First-principles data

## ordered W$_{0.25}$Mo$_{0.75}$S$_{0.5}$Te$_{1.5}$ in Cm, No. 8, neutral Te vacancy (site 1 of 6), pure-element reservoirs, 24-atom supercell
r2SCAN+rVV10 results
defect formation enthalpy ΔH$_f$: 2.5 eV

## MgRh3In2 in P-3m1, Zn substituting for In, 1 in 12
HSE results
ΔE$_{sub}$: 0.6 eV

## Nb$_2$O$_5$ in C2/m, No. 12
r2SCAN+SOC results
theoretical maximum bandgap in the neighbourhood of the Fermi energy: 3.028 eV
theoretical E$_{LUMO}$ − E$_{HOMO}$: 3.028 eV
experimental value: Nb2O5 (orthorhombic T-phase, Pbam): band gap = 3.42 eV (powder, UV-vis spectroscopy)

## FeVTa$_2$ in P4/mmm, No. 123, (110) face, 8.7 Å thick
PET-OMat-S (machine-learned potential) results
specific surface energy: 2.4 J/m^2

## Ag$_2$Au$_4$Pd$_5$ in P$\bar{1}$, No. 2, (100) face, 4.8 Å thick
r²SCAN results
specific surface energy: 1.6 J/m^2

## ordered In$_{0.625}$Ga$_{0.375}$Te in I4/mmm, No. 139, neutral Ga on the Te site (next to 1 Ga and 5 In), supercell of 32 atoms
OFR2 results
electronic DOS in a window of about ±0.4 eV centered on the Fermi energy: 0.387 states/eV per atom

## Rh$_4$Ir in I4/m, No. 87, (110) face, 4.2 Å thick
LDA results
work function φ: 4.6 eV

## GaZr$_2$ in P6$_3$/mmc, No. 194
PET-OMat-S (machine-learned potential) results
atomic volume: 20 A^3/atom
experimental value: GaZr2 (I4/mcm): volume = 20.39 Å³/atom (diffraction)

## Al$_2$CuNi in Fm$\bar{3}$m, No. 225, Fe substituting for Al, sublattice concentration 1/16
GGA-PBEsol results
electronic DOS in a window of about ±0.4 eV centered on the Fermi energy: 0.320 states/eV per atom
spin polarisation in the vicinity of the Fermi level: -12.24 %
net spin magnetization integrated over the cell: 2.984 μ_B
largest local magnetic moment (spin contribution): 2.576 μ_B

## ordered Ge$_{0.5}$Si$_{4.5}$C in Pmm2, No. 25, neutral Si vacancy (site 9 of 9), pure-element reservoirs, 48-atom supercell
r2SCAN+D3(BJ)-ATM results
defect formation enthalpy ΔH$_f$: 1.3 eV

## YScO3 in R-3, (10-11) surface, 9.1 Å film
r2SCAN+D3(BJ)-ATM results
E$_{vac}$ − E$_{VBM}$: 4.7 eV

## CoNiCu in P4mm
r²SCAN results
compression modulus: 192 GPa

## Co$_5$Mo in P$\bar{6}$2m, No. 189
GGA-PBEsol results
compression modulus: 270 GPa

## Al$_2$Ga$_6$N$_5$As$_3$ in P1, No. 1, neutral Al vacancy (next to 2 N), pure-element reservoirs, 32-atom supercell
GGA-PBEsol results
remark: doubtful: it relaxed to a cell whose proportions differ from the given one's by over 8%
defect formation enthalpy ΔH$_f$: 2.3 eV

## Sn$_4$Co in I4$_1$/acd, No. 142
SevenNet-l3i5 (machine-learned potential) results
atomic volume: 23 A^3/atom

## Hf3C2Sn in P63/mmc, neutral C vacancy, 36-atom cell, from the pure elements
HSE results
remark: doubtful: it includes the strain energy of another functional's geometry
defect formation enthalpy ΔH$_f$: 3.1 eV

## BaCuSi in P-6m2
r²SCAN results
electronic DOS in a window of about ±0.4 eV centered on the Fermi energy: 0.728 states/eV per atom

## Co$_6$Ir$_6$Mo$_3$Nb in Imm2, No. 44
PET-OMat-S (machine-learned potential) results
atomic volume: 13 A^3/atom

## oP10-CrB$_4$, (001) face, 4.2 Å thick
LDA results
remark: doubtful: it includes the strain energy of another functional's geometry
specific surface energy: 3.7 J/m^2

## MoCs$_2$OBr$_5$ in I4mm, No. 107
SCAN0 results
theoretical maximum bandgap in the neighbourhood of the Fermi energy: 3.702 eV
theoretical E$_{LUMO}$ − E$_{HOMO}$: 3.702 eV
largest local magnetic moment (spin contribution): 0.940 μ_B

## NbBi$_3$O$_7$ in C222$_1$, No. 20, neutral O vacancy (site 3 of 5), pure-element reservoirs, 44-atom supercell
r²SCAN results
defect formation enthalpy ΔH$_f$: 3.4 eV

## BaSrGeAs2 in P21
mBJ results
theoretical band-gap energy: 0.8 eV

## PdPt$_2$Ta in Pmmn, No. 59
r²SCAN results
enthalpy of formation: -0.7 eV/atom

## CoNiB in Fdd2, (010) surface, 6.9 Å film
GGA-PBEsol results
work function φ: 5.4 eV

## Sc4AuGa3 in Pmm2, neutral Ga-on-Sc antisite (next to 2 Au and 5 Ga), 32-atom cell, from the pure elements
HSE results
remark: doubtful: it includes the strain energy of another functional's geometry
defect formation enthalpy ΔH$_f$: 1.5 eV

## AgPt$_2$B in P2$_1$/m, No. 11
HSEsol results
electronic DOS in a window of about ±0.2 eV centered on the Fermi energy: 0.182 states/eV per atom

## elpasolite TbNaCs$_2$Cl$_6$, Br substituting for Cl, sublattice concentration 1/18
HSE results
theoretical E$_{LUMO}$ − E$_{HOMO}$: 5.962 eV
net spin magnetization integrated over the cell: 18 μ_B
largest local magnetic moment (spin contribution): 5.886 μ_B

## NbCs$_2$Br$_2$I$_4$ in C2/m, No. 12, (110) face, 13.6 Å thick
TM results
electronic DOS in a window of about ±0.2 eV centered on the Fermi energy: 1.211 states/eV per atom

## Ga$_6$ScY$_5$La$_3$ in F222, No. 22
r²SCAN results
mean Y–neighbor distance (8 nearest neighbors): 3.142 Å

## zinc blende BeSe in F$\bar{4}$3m, No. 216
DD-RSH-CAM results
theoretical maximum bandgap in the neighbourhood of the Fermi energy: 3.924 eV
theoretical E$_{LUMO}$ − E$_{HOMO}$: 3.924 eV
experimental value: band gap = 4.2 eV

## perovskite CrCaO$_3$, (001) face, 5.2 Å thick
r²SCAN results
remark: not the ground state
specific surface energy: 1.1 J/m^2

## ordered Cs$_{0.5}$Li$_{0.5}$Br in Immm, No. 71
r²SCAN results
enthalpy of formation: -2.0 eV/atom